{"formula": "ordered In0.2Al0.8P0.4As0.6", "sg": "I-4m2", "xc": "SevenNet-0 (machine-learned potential)", "bulk modulus K [GPa]": 72}
{"formula": "GePb3Sn4", "sg": "P3m1", "xc": "DFT (PBEsol)", "enthalpy of formation [eV atom⁻¹]": 0.2}
{"formula": "ordered Zr2PtZn0.75Hg0.25", "sg": "Immm", "xc": "DFT-LDA", "mean density of states in a window of roughly ±0.4 eV centred on EF [states/eV per atom]": 0.957}
{"formula": "CrFe", "sg": "Pmma", "xc": "PET-OMat-S (machine-learned potential)", "remark": "without LO-TO splitting", "highest optical phonon frequency at Γ [cm⁻¹]": 277}
{"formula": "F4Tl2Zn", "sg": "I4/mmm", "xc": "HSE06 hybrid DFT", "calculated minimum direct band gap [eV]": 4.906, "median photon energy hν for optical transitions [eV]": 8.773}
{"formula": "CuGa2S2Sb", "sg": "I-4m2", "case": "lattice fixed to that of CuGa2AsS2", "xc": "r²SCANh", "calculated minimum direct band gap [eV]": 0.476}
{"formula": "Pb5Se6", "sg": "R-3m", "xc": "MACE-MPA-0 (machine-learned potential)", "remark": "doubtful: it includes the strain energy of another functional's geometry", "enthalpy of formation [eV atom⁻¹]": -0.4}
{"formula": "Nb2O6Sr", "sg": "Pmma", "xc": "HSE06 hybrid DFT", "calculated band gap [eV]": 3.5, "observed": "Nb2O6Sr (P21/c): band gap 4.18 eV (powder, UV-vis diffuse reflectance absorption edge)"}
{"formula": "PdSb3Ta2", "sg": "P-4m2", "case": "lattice fixed to that of Hf2PdSb3", "xc": "PET-OMat-S (machine-learned potential)", "modulus of rigidity (Hill average) [GPa]": 43.31, "Young's modulus (Voigt–Reuss–Hill average) [GPa]": 111.0, "C11 [GPa]": 116.4, "C12 [GPa]": 67.65, "C13 [GPa]": 60.79, "C33 [GPa]": 152.3}
{"formula": "AlSb", "sg": "Cmcm", "xc": "PET-OMAD-S (machine-learned potential)", "enthalpy of formation [eV atom⁻¹]": 0.0, "observed": "AlSb (cubic, F-43m): formation enthalpy -50.2 kJ/mol (298 K)"}
{"formula": "In4Mn8Ta3Ti", "sg": "Pm-3m", "xc": "DFT (PBEsol)", "mean density of states in a window of roughly ±0.4 eV centred on EF [states/eV per atom]": 0.858, "spin polarisation near the Fermi level [%]": -67.30, "largest local spin magnetic moment μ_spin [μ_B]": 1.323}
{"formula": "KLiS2Zn", "sg": "I-4m2", "xc": "DFT (PBEsol)", "bulk modulus K [GPa]": 33}
{"formula": "chalcostibite CuS2Sb", "sg": "Pnma", "xc": "M06-SX", "calculated band gap [eV]": 2.1, "observed": "band gap 1.5 eV (direct, p-type)"}
{"formula": "In4Ga2Se5S", "sg": "P3m1", "case": "+2.4% uniaxial strain along [1-100]", "xc": "r²SCAN+D3(BJ)", "average electron effective mass [m_0]": 0.13}
{"formula": "AlIn3Ga4P6Sb2", "sg": "Pm", "xc": "HSE06 hybrid DFT", "calculated band gap [eV]": 0.4}
{"formula": "Co8Nb", "sg": "I4/mmm", "case": "lattice fixed to that of MnCo8", "xc": "r2SCAN meta-GGA", "nearest-neighbor distance averaged over all atoms [angstrom]": 2.401, "mean bond length between the Nb site and its 12 nearest neighbours [angstrom]": 2.572}
{"formula": "Cd4Ge2La2Rh", "sg": "I4/mmm", "xc": "DFT (PBEsol)", "bulk modulus K [GPa]": 72}
{"formula": "Hf2KO6Sc", "sg": "P4/mmm", "case": "at 6 GPa", "xc": "DFT (PBEsol)", "mean atomic volume [Å³/atom]": 13}
{"formula": "Mn2FeCo4Ni5", "sg": "Pmm2", "case": "-1.5% biaxial strain in the (001) plane", "xc": "PBEsol+DMFT", "largest screened d-shell local moment in the paramagnetic phase [μ_B]": 3.057, "largest instantaneous d-shell magnetic moment [μ_B]": 3.345}
{"formula": "B19 PtV", "case": "at 10 GPa", "xc": "PET-OMAD-S (machine-learned potential)", "mean atomic volume [Å³/atom]": 13, "observed": "PtV (P4/mmm) at ambient pressure: volume 14.08 Å³/atom (diffraction)"}
{"formula": "InN2STi4", "sg": "P-6m2", "case": "(11-20) biaxial strain, ε = +2.4%", "xc": "r2SCAN meta-GGA", "a [angstrom]": 3.178, "lattice parameter c [angstrom]": 12.78, "calculated density [g/cm³]": 5.550, "nearest-neighbor distance averaged over all atoms [angstrom]": 2.271, "shortest bond length from Ti to its first coordination sphere [angstrom]": 2.081, "maximum first-shell bond length around titanium [angstrom]": 2.175}
{"formula": "BiNbO6Pb2", "sg": "R3", "xc": "HSE06 hybrid DFT", "calculated band gap [eV]": 3.1}
{"formula": "CaCl6Si", "sg": "R-3", "xc": "DFT (PBEsol)", "enthalpy of formation [eV atom⁻¹]": -1.6}
{"formula": "Ag2CaO4", "sg": "I4_1/a", "xc": "DFT (PBEsol)", "enthalpy of formation [eV atom⁻¹]": -1.1}
{"formula": "BaSbY", "sg": "I4/mmm", "case": "lattice fixed to that of BaYBi", "xc": "HSE06 hybrid DFT", "calculated band gap [eV]": 0.0}
{"formula": "ordered Cd0.5Hg0.5Se0.75Te0.25", "sg": "P3m1", "xc": "DFT (PBEsol)", "enthalpy of formation [eV atom⁻¹]": -0.3}
{"formula": "Bi2S3", "sg": "P31c", "case": "-1.6% biaxial strain in the (0001) plane", "xc": "HSE06 hybrid DFT", "a [angstrom]": 9.162, "lattice parameter c [angstrom]": 7.150, "calculated density [g/cm³]": 6.571, "nearest-neighbor distance averaged over all atoms [angstrom]": 2.552, "shortest bond length from S to its first coordination sphere [angstrom]": 2.526, "maximum first-shell bond length around sulfur [angstrom]": 2.876, "observed": "unstrained Bi2S3 (bismuthinite, Pnma): density 6.78 g/cm³"}
{"formula": "Fe4CoNi3", "sg": "P4/mmm", "xc": "HSE06 hybrid DFT", "magnetization M [μ_B/atom]": 2.0}
{"formula": "C6H3Cl3", "sg": "C2/c", "case": "at 3 GPa", "xc": "r²SCAN+rVV10", "directional harmonic mean hole mass ⟨1/mh*⟩⁻¹ [m_0]": 1.410}
{"formula": "Ti3TaCo4", "sg": "P4/mmm", "xc": "SevenNet-l3i5 (machine-learned potential)", "C44 [GPa]": 19.03, "Hill-averaged Poisson ratio": 0.442, "isotropic aggregate VP [km/s]": 4.833, "transverse wave speed cT in a polycrystalline solid [km/s]": 1.564, "θD from elastic constants [K]": 223.1}
{"formula": "KNb2O6Sc", "sg": "I-42m", "xc": "DFT-LDA", "enthalpy of formation [eV atom⁻¹]": -3.0}
{"formula": "Ba2CuAgSb2", "sg": "P-6m2", "case": "+2% uniaxial strain along [11-20]", "xc": "PET-MAD-S 1.6 (machine-learned potential)", "ΔE vs. the undeformed cell [meV atom⁻¹]": 2.982, "σ_uniaxial (tensile > 0) [GPa]": 1.494}